Simulation summary

When In4 Mn1 Rh2 (P4/mmm, #123) is calculated with PBEsol, the density of states within about 0.4 eV of the Fermi level is 0.524 states/eV per atom, the shear modulus (Hill average) is 42.81 GPa, the Young's modulus (Hill average) is 114.9 GPa, the elastic constant C11 is 199.9 GPa, the elastic constant C12 is 50.93 GPa and the elastic constant C13 is 107.7 GPa.
When Co1 Ni5 Pt2 (I4/mmm, #139) is calculated with r2SCAN, the net moment is 0.76 μB/atom.
When La3Pd4Si4 (Immm) is calculated with HSE06, the calculated band gap is 0.00 eV. When it is measured, the band gap is 0 eV (a metal, no gap).
We ran HSE06 on Br4 Cs2 F2 Sn1 (C2/m, #12) and found that its calculated band gap is 3.76 eV.
We ran r2SCAN+D3(BJ) on Pt2 Se10 Sn2 Ta1 (P3̄m1, #164) and found that its volume is 23.4 Å³/atom.
When O3 Sr1 Ti1 (R3c, #161) is calculated with PBEsol, the volume is 11.8 Å³/atom. In experiments on O3 Sr1 Ti1 (Pm-3m), the volume is 11.85 Å³/atom (diffraction).
We ran PBE0 on Al1 Ga2 N4 Sc1 (Pmm2, #25) and found that its calculated band gap is 4.52 eV.
We ran PET-OMat-S (machine-learned potential) on Ag2 Pd3 (P4/mmm, #123) (+2% biaxial strain in the (001) plane) and found that its energy relative to the unstrained cell is 3.412 meV/atom and its mean in-plane stress, positive in tension is 1.466 GPa.
We ran r2SCAN+rVV10 on Mo2 Zr5 (I4/mmm, #139) and found that its calculated band gap is 0.00 eV.
We ran MS0 on S1 Zr1 (P6₃mc, #186) and found that its energy of formation is -1.17 eV/atom.
We ran OFR2 on Ag1 Cu4 Dy1 (F4̄3m, #216) (+2% biaxial strain in the (111) plane) and found that its calculated band gap is 0.00 eV.
When Cu2In2SnSb (R3m) (on the lattice of Au2In2SnSb) is calculated with r2SCAN, the mean distance to the nearest neighbour is 2.860 Å and the mean distance from the Cu site to its 8 nearest neighbours is 2.895 Å.
When In1 Li1 O2 (R3̄m, #166) is calculated with LDA, the calculated smallest direct gap is 1.931 eV.
We ran HSE06 on Ag1 Ga2 Li1 Se8 Sn2 (Imm2, #44) (on the lattice of LiAgAl2Sn2Se8) and found that its calculated band gap is 0.92 eV.
We ran HISS on Ta3 Ti2 W3 (Immm, #71) and found that its volume is 16.8 Å³/atom.
When C4 Ge5 Si1 (Imm2, #44) (at 3 GPa) is calculated with PBEsol, the density of states within about 0.2 eV of the Fermi level is 0.268 states/eV per atom.
When Mo1 O5 W1 (Amm2, #38) is calculated with PBEsol, the volume is 13.1 Å³/atom.
When Co1 Mo1 Pt2 (P4/mmm, #123) is calculated with PBEsol, the energy of formation is -0.09 eV/atom.
When Cs1 Hg1 K1 Pb1 (Ama2, #40) is calculated with r2SCAN, the elastic Debye temperature is 90.55 K.
We ran SevenNet-0 (machine-learned potential) on Al4 Co1 Ni1 Ru2 (I4̄m2, #119) and found that its bulk modulus is 174 GPa.
We ran BEEF-vdW on HfTaCoSi2 (I-4m2) and found that its energy of formation is -0.09 eV/atom.
We ran r2SCAN on B1 In1 Na2 O4 (I4̄, #82) (remark: doubtful) and found that its hole mass (harmonic mean over directions) is 3.049 m_e.
We ran r2SCAN on Al1 Fe14 Mn1 (Cmmm, #65) (+0.5% uniaxial strain along [001]) and found that its net moment is 2.27 μB/atom.
When Ir2 Ru1 Ti1 (P4/mmm, #123) is calculated with LDA, the density of states within about 0.2 eV of the Fermi level is 1.055 states/eV per atom and the mean Fermi velocity is 4.096 10⁵ m/s.